Calculated properties

sodium gallate (space group I-42d, tetragonal)
functional: r2SCAN
cell volume per atom: 12.8 Å³ per atom
experiment: NaGaO2 (Pna21): volume 13.12 Å³/atom (diffraction)

Li<sub>5</sub>BCH<sub>2</sub> (space group P-6m2, hexagonal)
functional: phonons alone in PBEsol, at 300 K
electron MFP at 300 K: 11.3 nm

MgBaSbH (space group P3m1, trigonal)
functional: r2SCAN
ΔE<sub>f</sub>: -0.91 eV per atom

CuNa<sub>2</sub>SbCl<sub>6</sub> (space group R3, rhombohedral)
functional: r2SCAN+rVV10
lowest optical phonon frequency ω<sub>opt</sub>(Γ): 56 cm^-1
frequency of the highest optical mode at the Γ point (LO–TO splitting included): 295 cm^-1

thallium antimony sulfide (space group C2/c, monoclinic)
functional: r2SCAN
electron effective mass in the lightest direction: 0.28 m₀
maximum directional electron effective mass: 0.76 m₀
electron density-of-states effective mass: 1.16 m₀
energy separation to the next conduction band at the CBM: 0.32 eV
minimum energy separation to the next conduction band for states near the CBM: 0.23 eV
lowest hole effective mass in any crystal direction: 0.42 m₀

CoScB<sub>2</sub>O<sub>6</sub> (space group R32, rhombohedral)
functional: r2SCAN+rVV10
density: 4.17 g cm⁻³
energy above the convex hull of competing phases: 53 meV/atom
cohesion energy: 6.51 eV per atom

CsCuS2 (space group Cmcm)
functional: HSE06
theoretical band gap: 1.75 eV

Sc<sub>2</sub>GeB<sub>2</sub> (space group Cmmm, orthorhombic)
functional: isotropic Eliashberg theory in PBEsol
isotropic Eliashberg T<sub>c</sub>: 0.6 K

Pd<sub>3</sub>MgLi<sub>2</sub> (space group P-3m1, trigonal)
functional: r2SCAN
density: 6.74 g cm⁻³
cohesion energy: 3.26 eV per atom
D(E<sub>F</sub>): 0.315 per eV per atom

BiTh (space group Fm-3m, cubic)
functional: r2SCAN+rVV10
theoretical band gap: 0.00 eV

TeO3 (space group R-3c)
functional: r2SCAN+rVV10
net spin moment: 0.00 μ_B/atom

Tl<sub>2</sub>Pt (space group I4/mcm, tetragonal)
functional: phonons alone in r2SCAN, at 300 K
electron MFP at 300 K from r²SCAN: 5.1 nm

GaZnNaN<sub>2</sub> (space group P3m1, trigonal), temperature: 300
functional: Boltzmann equation in PET-MAD, on a structure that the potential relaxed and DFT didn't
mean phonon thermal conductivity κ<sub>ph</sub> at 300 K from the Peierls-Boltzmann equation with a learned interatomic potential: 9.24 W/(m K)
κ<sub>ph</sub> at 300 K along the most thermally conductive direction, from the BTE using a machine learning potential (MLP): 11.75 W/(m K)
lattice thermal conductivity along the least conductive direction at 300 K (BTE, machine-learned potential): 4.22 W/(m K)
lattice thermal conductivity anisotropy ratio κ<sub>max</sub>/κ<sub>min</sub> at 300 K (BTE, machine-learned potential): 2.79
direction-averaged LTC in the isotopically pure limit at 300 K (MLP-based phonon BTE): 9.40 W/(m K)
average phonon linewidth-to-frequency ratio at 300 K from the Boltzmann transport equation with a machine-learned interatomic potential: 1.7 %

RbLiCl2 (space group P3121)
functional: r2SCAN
electronic contribution to the dielectric constant: 2.23
lowest optical phonon frequency ω<sub>opt</sub>(Γ): 56 cm^-1
frequency of the highest optical mode at the Γ point (LO–TO splitting included): 428 cm^-1
mean polar phonon frequency: 98 cm^-1

Ag2MgTe2 (space group P-3m1)
functional: r2SCAN+rVV10
net spin moment: 0.00 μ_B/atom

YCaNaSe<sub>3</sub> (space group Imm2, orthorhombic)
functional: HSE06
theoretical lowest direct bandgap: 2.91 eV

Al<sub>3</sub>BS<sub>6</sub> (space group C2, monoclinic)
functional: r2SCAN
density: 2.44 g cm⁻³
cohesion energy: 4.44 eV per atom

Co<sub>4</sub>GdB<sub>4</sub> (space group P4<sub>2</sub>/n, tetragonal)
functional: a learned potential, quasi-harmonic to first order, on a structure that the potential relaxed and DFT didn't
mean linear thermal expansivity at 300 K calculated with a machine-learned force field (MLFF): 7.1 10⁻⁶/K
linear thermal expansivity α averaged over 300–1000 K with a machine-learned force field: 8.5 10⁻⁶/K
mean Grüneisen constant at 300 K using a machine-learned force field: 1.43
constant-volume temperature derivative of pressure at 300 K from a machine-learned force field: 4.40 MPa/K
linear thermal expansion coefficient along the a axis at 300 K from a machine-learning potential: 7.7 10⁻⁶/K
coefficient of thermal expansion in the b direction at 300 K calculated with a machine learning interatomic potential: 7.7 10⁻⁶/K

ordered Hf<sub>0.5</sub>Ti<sub>0.5</sub>Re (space group Fm-3m, cubic)
functional: PBE
net spin moment: 0.00 μ_B/atom

vacancy-ordered double perovskite potassium hexachloropalladate(IV)
functional: r2SCAN+rVV10 with independent particles and r2SCAN+rVV10's gap, where absorption reaches 1 per μm
remark: by direct transitions alone, 0.63 eV above the indirect gap
optical absorption edge taken at α = 1 μm⁻¹: 1.85 eV

BiLuLaO<sub>2</sub> (space group P4/mmm, tetragonal)
functional: r2SCAN+rVV10
cell volume per atom: 20.9 Å³ per atom

KBr<sub>2</sub>Cl (space group P4/mmm, tetragonal)
functional: r2SCAN+rVV10
density: 2.56 g cm⁻³
energy above the convex hull of competing phases: 66 meV/atom
cohesion energy: 2.38 eV per atom

Cs2PtI6 (space group Fm-3m)
functional: G0W0 with spin-orbit coupling
theoretical band gap: 1.76 eV
experiment: optical gap 1.3 eV (powder, UV-vis-NIR with integrating sphere)

Al<sub>2</sub>PtHf<sub>6</sub> (space group P-62m, hexagonal)
functional: PBEsol, Reuss's bound at 300 K
Reuss lower bound on the bulk modulus at T = 300 K from GGA-PBEsol: 125 GPa

VBaLiO<sub>4</sub> (space group I-4, tetragonal)
functional: r2SCAN, of the electrons alone, at long wavelengths
refractive index (RI): 1.790
double refraction: 0.036

Ti2Cu2SiP (space group P4mm)
functional: r2SCAN
theoretical band gap: 0.00 eV

AlB2-type YB2 (space group P6/mmm)
functional: r2SCAN
ΔE<sub>f</sub>: -0.63 eV per atom

NaLi2Bi (space group Fm-3m)
functional: r2SCAN
remark: without LO-TO splitting
highest optical phonon frequency at Γ: 283 cm^-1

thorium nitride fluoride (space group R-3m, rhombohedral)
functional: r2SCAN, of the electrons alone, at long wavelengths
double refraction: 0.267
refractive index (RI): 2.223

UTiV2O10 (space group C2/c)
functional: r2SCAN
theoretical band gap: 2.40 eV

PdCaH (space group P4/mmm, tetragonal)
functional: r2SCAN
ω<sub>log</sub> (r2SCAN): 31.1 meV
clean-limit London penetration depth (r2SCAN): 41 nm
r2SCAN superconducting coherence length in the clean limit: 3414 nm
electron–phonon coupling constant times mean square phonon energy in r2SCAN: 1912 meV²

Be<sub>8</sub>Cu<sub>3</sub>Mo (space group P3m1, trigonal)
functional: r2SCAN
density: 5.31 g cm⁻³
cohesion energy: 4.03 eV per atom
D(E<sub>F</sub>): 0.341 per eV per atom